Computed values

When silver-site zinc in AgNi₂AsO₆ (R3) (substitution level 1/4) is calculated with HSE06 hybrid DFT (remark: doubtful), the theoretical largest gap near EF is 0.360 eV, the theoretical E_LUMO − E_HOMO is 0.249 eV, the M_tot per cell is 7 Bohr magnetons and the max. atomic spin moment ms is 1.727 Bohr magnetons. When neutral oxygen at an interstitial site in Ga₆NP₅ (C222) (calculated in a cell of 24 atoms) is calculated with RS-DDH, the theoretical largest gap near EF is 1.618 eV and the theoretical E_LUMO − E_HOMO is 1.618 eV. When phosphorus-site tin (site 1 of 8) in ordered Ga₀.₆₂₅Al₀.₃₇₅P (Pm) (substitution level 1/16) is calculated with DFT (PBEsol) (remark: doubtful: the moment doesn't fit the electron count, so bands are partly filled on this k-mesh), the theoretical largest gap near EF is 0.268 eV and the theoretical E_LUMO − E_HOMO is 0.000 eV. When indium-site magnesium in InSiTe₃ (P3̄1m) (16.7% Mg doping) is calculated with HSE06+D3(BJ), the theoretical largest gap near EF is 1.006 eV and the theoretical E_LUMO − E_HOMO is 0.000 eV. When ordered In₀.₄Ga₀.₄Al₀.₂N (Cm) is calculated with HSE06 hybrid DFT, the theoretical largest gap near EF is 1.957 eV and the theoretical E_LUMO − E_HOMO is 1.957 eV. When oxygen-site nitrogen (next to 2 Ge and 1 Hf) in HfSnGe₂O₈ (Cmmm) (substitution level 1/32) is calculated with DFT-LDA (remark: doubtful), the theoretical largest gap near EF is 1.000 eV. When ordered Sn₀.₂Ge₀.₄Si₀.₄ (Imm2) is calculated with HSE06 hybrid DFT, the theoretical largest gap near EF is 0.548 eV and the theoretical E_LUMO − E_HOMO is 0.548 eV. We ran DD-PBE0 on oxygen-site fluorine (site 2 of 4) in CaSbO₄ (P1̄) (substitution level 1/16) (remark: doubtful) and found that its theoretical largest gap near EF is 2.580 eV. When ordered AlP₀.₂₅As₀.₇₅ (Pmn2₁) is calculated with DD-RSH-CAM, the theoretical largest gap near EF is 2.174 eV and the theoretical E_LUMO − E_HOMO is 2.174 eV. We ran HSEsol on TiSn₃S₈ (R3̄m) and found that its theoretical largest gap near EF is 1.318 eV and its theoretical E_LUMO − E_HOMO is 1.318 eV. When neutral hydrogen at an interstitial site in AgPbSeF (P4/nmm) (calculated in a cell of 32 atoms) is calculated with r2SCAN meta-GGA, the theoretical largest gap near EF is 1.425 eV and the theoretical E_LUMO − E_HOMO is 0.000 eV. We ran HSE06 hybrid DFT on neutral copper at an interstitial site in Si₄CGe₃ (C2) (calculated in a cell of 64 atoms) and found that its theoretical largest gap near EF is 0.807 eV and its theoretical E_LUMO − E_HOMO is 0.000 eV. We ran HSE06 hybrid DFT on mercury-site aluminum in HgZn₂S₂Te (Imm2) (substitution level 1/5) and found that its theoretical largest gap near EF is 1.084 eV and its theoretical E_LUMO − E_HOMO is 0.000 eV. We ran r2SCAN meta-GGA on Mg₂NiO₃ (P3̄m1) and found that its theoretical largest gap near EF is 2.901 eV and its theoretical E_LUMO − E_HOMO is 2.901 eV. When neutral selenium on the sulfur site (site 4 of 5) in Cd₅ZnS₅Se (Cm) (calculated in a cell of 36 atoms) is calculated with HSE06 hybrid DFT, the theoretical largest gap near EF is 2.069 eV and the theoretical E_LUMO − E_HOMO is 2.069 eV. As measured, Bi1.5In0.5Se3 (alloy, R-3m) has a band gap of 0.6 eV (film, optical). We ran r²SCAN+D3(BJ)-ATM on selenium-site bromine (site 2 of 6) in Bi₃InSe₆ (P2₁/m) (substitution level 1/24) and found that its theoretical largest gap near EF is 0.565 eV and its theoretical E_LUMO − E_HOMO is 0.000 eV.